compound & space group & case & method & remark & result & experimental value \\
\hline
LaRhSi$_3$ (lanthanum rhodium silicide) & I4mm, No. 107 & (1 0 0) surface plane, 8.5 Å thin film & r2SCAN & doubtful & D(E) averaged from about 0.2 eV below to about 0.2 eV above E$_F$ 0.460 states/eV per atom & - \\
cubic perovskite strontium hafnate & - & - & SevenNet-0 (machine-learned potential) & - & polycrystalline shear modulus in the Voigt-Reuss-Hill approximation 96.44 GPa; polycrystalline Young's modulus (Hill) 242.8 GPa; elastic stiffness c11 337.0 GPa; elastic stiffness c12 83.21 GPa; elastic stiffness c44 80.17 GPa; isotropic Poisson ratio (VRH) 0.259 & SrHfO3 (Pnma): Young's modulus 219.8 GPa (polycrystal); SrHfO3 (orthorhombic perovskite, Pnma): shear modulus 87.9 GPa (ceramic, 298 K, 91% dense, ultrasonic pulse-echo) \\
molybdenite (molybdenum disulfide) & P6$_3$/mmc, No. 194 & neutral point defect $\mathrm{S_{i}}$, periodic cell with 24 atoms & rev-vdW-DF2 & - & displacement d$_{max}$ of the most displaced host atom 0.982 angstrom & - \\
ZrSeTe & R3m, No. 160 & ultrathin sheet, 1L nanosheet & rSCAN & doubtful & electron affinity χ 5.2 eV & - \\
Ga$_3$Al$_5$Sb$_8$ (gallium aluminum antimonide) & Cm, No. 8 & - & PET-OMat-S+D3(BJ) (machine-learned potential) & - & enthalpy of formation -0.1 eV/atom & - \\
Ge4Si & C2/m & neutral H interstitial, 30-atom cell & r2SCAN & - & calculated widest band gap in the vicinity of the Fermi level 0.641 eV; calculated occupied-unoccupied gap 0.000 eV & undoped Ge0.8Si0.2 (alloy, Fd-3m): band gap 0.86 eV (single crystal) \\
CoNiB (cobalt nickel boride) & Fmmm, No. 69 & (1 1 0) surface plane, 5.3 Å thin film & PBEsol & - & vacuum work function 4.9 eV & - \\
Ta4Zn5 & I4/mmm & Ag substituting for Zn (12-fold site), 20% Ag & PW91 & - & D(E) averaged from about 0.4 eV below to about 0.4 eV above E$_F$ 0.539 states/eV per atom & - \\
PtTe2 & P-3m1 & (10-10) surface, 10.5 Å film & PBEsol & - & ⟨d$_{NN}$⟩ 2.640 angstrom; z$_{max}$ − z$_{min}$ of the slab's atomic positions 9.028 angstrom; shortest interatomic distance 2.635 angstrom & - \\
NbSiC$_2$ & P3m1, No. 156 & neutral point defect $\mathrm{Va_{Si}}$ (site 2 of 2), 32-atom supercell, referenced to the pure elements & PBEsol & - & ΔE$_f$ 6.1 eV & - \\
alpha-quartz SiO2 & P3221 & (0001) surface, 7.3 Å film & revPBE & - & ionisation energy 8.4 eV & SiO2 (amorphous): ionisation energy 9.4 eV \\
W$_2$Mo$_2$S$_5$Se$_3$ & Cm, No. 8 & ultrathin sheet, 1L nanosheet & SevenNet-0+D3(BJ) (machine-learned potential) & - & enthalpy of formation -0.8 eV/atom & - \\
HfZr$_3$O$_8$ (hafnium zirconium oxide) & Immm, No. 71 & (0 0 1) surface plane, 6.9 Å thin film & PBE & - & electron affinity χ 3.6 eV & - \\
Pd$_6$Si$_2$Ge & P$\bar{6}$, No. 174 & - & PBEsol & - & D(E) averaged from about 0.4 eV below to about 0.4 eV above E$_F$ 0.222 states/eV per atom; polycrystalline shear modulus in the Voigt-Reuss-Hill approximation 52.48 GPa; polycrystalline Young's modulus (Hill) 144.1 GPa; ω$_{max}$(Γ) of the simulation cell 370.6 cm-1; mixing energy relative to Pd$_2$Si and Pd$_2$Ge in the P$\bar{6}$2m structure -13.75 meV atom⁻¹ & - \\
InGaSSe & P3m1, No. 156 & ultrathin sheet, 3-layer & PBE+D3(BJ) & doubtful & electron affinity χ 4.5 eV & - \\
Sb$_2$SeTe$_2$ & R3m, No. 160 & ultrathin sheet, 2-layer & r2SCAN+D4 & doubtful & ionisation energy 4.6 eV & - \\
Al$_2$GaPAs$_2$ (1 0 0) & Imm2, No. 44 & 5.9 Å thin film & PET-OMat-S (machine-learned potential) & - & surface energy 0.7 J m⁻² & - \\
HfZrTi$_2$N$_4$ (hafnium zirconium titanium nitride) & Pmmm, No. 47 & point defect $\mathrm{W_{Zr}}$, 1 of 4 replaced & r2SCAN & doubtful: it includes the strain energy of another functional's geometry & substitution energy E$_{sub}$ 3.6 eV & - \\
In$_2$Ga$_2$AlP$_5$ (indium gallium aluminum phosphide) & Imm2, No. 44 & (0 1 0) surface plane, 4.0 Å thin film & TPSS & - & electron affinity χ 3.6 eV & - \\
zinc-blende CdSe & F-43m & (110) surface, 6.6 Å film & r2SCAN & - & ionisation energy 5.9 eV & CdSe (wurtzite, P63mc): ionisation energy 6.62 eV ((110) face, photothreshold) \\
fcc iridium & Fm$\bar{3}$m, No. 225 & neutral point defect $\mathrm{O_{i}}$, periodic cell with 27 atoms & PBE & - & D(E) averaged from about 0.4 eV below to about 0.4 eV above E$_F$ 0.965 states/eV per atom & - \\
Hf$_2$TaNbC$_4$ (hafnium tantalum niobium carbide) & C2/m, No. 12 & neutral point defect $\mathrm{Va_{Hf}}$ (site 1 of 3), 32-atom supercell, referenced to the pure elements & PBEsol & doubtful: it includes the strain energy of another functional's geometry & ΔE$_f$ 7.2 eV & - \\
gallium nitride & - & (110) surface slab, about 8 Å thick, with indium in place of the outermost gallium & r2SCAN & - & ionisation energy 4.7 eV & - \\
AlGa$_3$As$_4$ (aluminum gallium arsenide) & Cm, No. 8 & - & GFN1-xTB (tight binding) & - & cell volume per atom 23 A^3/atom & - \\